DFT results

La2PtO4 (I4/mmm), under an applied pressure of 2 GPa by LDA+U (remark: doubtful) -> density of states within about 0.2 eV of the Fermi energy 0.313 states/eV per atom
Zr5CN4 (R-3m) by r2SCAN meta-GGA -> density of states within about 0.2 eV of the Fermi energy 0.325 states/eV per atom
Ba2AuSbS4 (Pmmm), at 1.5 GPa by DFT (PBEsol) -> density of states within about 0.2 eV of the Fermi energy 0.317 states/eV per atom
TiV2 (Fd-3m), -1.5% uniaxial deformation along [111] by r2SCAN meta-GGA -> density of states within about 0.2 eV of the Fermi energy 2.660 states/eV per atom, total energy per atom referenced to zero strain -0.925 meV per atom, uniaxial tensile stress (negative in compression) 1.028 GPa
VWC2 (Pmm2), -4.5% equibiaxial strain in (001) by rev-vdW-DF2 -> density of states within about 0.2 eV of the Fermi energy 0.617 states/eV per atom, mean carrier speed at the Fermi energy 3.349 10⁵ m/s
RuRh (Cmmm), at the lattice parameters of RuAg by DFT (PBEsol) -> density of states within about 0.2 eV of the Fermi energy 1.902 states/eV per atom, mean carrier speed at the Fermi energy 3.685 10⁵ m/s, spin polarisation near the Fermi level -7.84 %, highest spin moment of any atom 0.327 μB
PdAl2Si2 (P-3m1) by DFT (PBE) -> density of states within about 0.2 eV of the Fermi energy 0.301 states/eV per atom
NbNiGe2Si2 (F222) by PW91 -> density of states within about 0.2 eV of the Fermi energy 0.661 states/eV per atom
PtTe2 (P-3m1) by revTPSS -> density of states within about 0.2 eV of the Fermi energy 0.420 states/eV per atom
La2Co2O3Se2 (I4/mmm), spins ferromagnetic by rSCAN -> density of states within about 0.2 eV of the Fermi energy 0.214 states/eV per atom, spin polarisation near the Fermi level -92.33 %, highest spin moment of any atom 2.471 μB [expt.: La2Co2O3Se2 (I4/mmm): ordered moment = 3.5 μB (for Co, at 10 K, by neutron diffraction, on a powder)]
CoRh (C2/m) by DFT (PBEsol) -> density of states within about 0.2 eV of the Fermi energy 1.630 states/eV per atom, mean carrier speed at the Fermi energy 2.585 10⁵ m/s, spin polarisation near the Fermi level -5.83 %, highest spin moment of any atom 1.761 μB
Zn3CTe (Pmmm) by DFT-LDA -> density of states within about 0.2 eV of the Fermi energy 0.208 states/eV per atom
L12 Fe3Ga by MS2 -> density of states within about 0.2 eV of the Fermi energy 0.500 states/eV per atom, mean carrier speed at the Fermi energy 2.791 10⁵ m/s, spin polarisation near the Fermi level -17.42 %, highest spin moment of any atom 2.342 μB [expt.: Fe3Ga (Fm-3m): ordered moment = 2.5 μB (for Fe)]
Nb3VCN3 (Pmm2) by DFT (PBEsol) -> density of states within about 0.2 eV of the Fermi energy 0.542 states/eV per atom
LaTiO2Te (P4/mmm) by WC -> density of states within about 0.2 eV of the Fermi energy 0.433 states/eV per atom
AlCu (P4/mmm) by DFT (PBEsol) -> density of states within about 0.2 eV of the Fermi energy 0.329 states/eV per atom, mean carrier speed at the Fermi energy 9.479 10⁵ m/s
ScCrH2 (Pmmm), +1% uniaxial deformation along [001] by r2SCAN meta-GGA -> density of states within about 0.2 eV of the Fermi energy 0.293 states/eV per atom, mean carrier speed at the Fermi energy 3.609 10⁵ m/s, spin polarisation near the Fermi level -5.34 %, highest spin moment of any atom 2.877 μB
W3Ag (P2/m), under an applied pressure of 7.5 GPa by rev-vdW-DF2 -> density of states within about 0.2 eV of the Fermi energy 0.627 states/eV per atom
BaHfZn2 (P4/mmm) by DFT (PBEsol) -> density of states within about 0.2 eV of the Fermi energy 0.636 states/eV per atom, mean carrier speed at the Fermi energy 4.080 10⁵ m/s, shear modulus (VRH average) 29.71 GPa, modulus of elasticity (Hill average) 75.99 GPa, C11 74.16 GPa, C12 42.49 GPa
CdSbSnBr (Pmmn), -0.75% uniaxial deformation along [010] by DFT (PBEsol) -> density of states within about 0.2 eV of the Fermi energy 0.274 states/eV per atom, total energy per atom referenced to zero strain 0.123 meV per atom, uniaxial tensile stress (negative in compression) -0.172 GPa
KCuVN2 (P-4m2) by r2SCAN meta-GGA -> density of states within about 0.2 eV of the Fermi energy 0.252 states/eV per atom, spin polarisation near the Fermi level 96.21 %, highest spin moment of any atom 1.106 μB
siderite (FeCO3), +3% uniaxial deformation along [1-100] by DFT (PBEsol) -> density of states within about 0.2 eV of the Fermi energy 0.908 states/eV per atom, spin polarisation near the Fermi level -100 %, highest spin moment of any atom 3.382 μB, total energy per atom referenced to zero strain 3.033 meV per atom, uniaxial tensile stress (negative in compression) 3.805 GPa [expt.: unstrained FeCO3 (calcite type, R-3c): ordered moment = 5 μB (for Fe, neutron diffraction)]
CaAl2Ge2 (P-3m1) by DFT (PBE) -> density of states within about 0.2 eV of the Fermi energy 0.109 states/eV per atom
ordered Zr0.5Ti0.5Si (Pmc2_1), -1.2% equibiaxial strain in (001) by DFT-LDA -> density of states within about 0.2 eV of the Fermi energy 0.296 states/eV per atom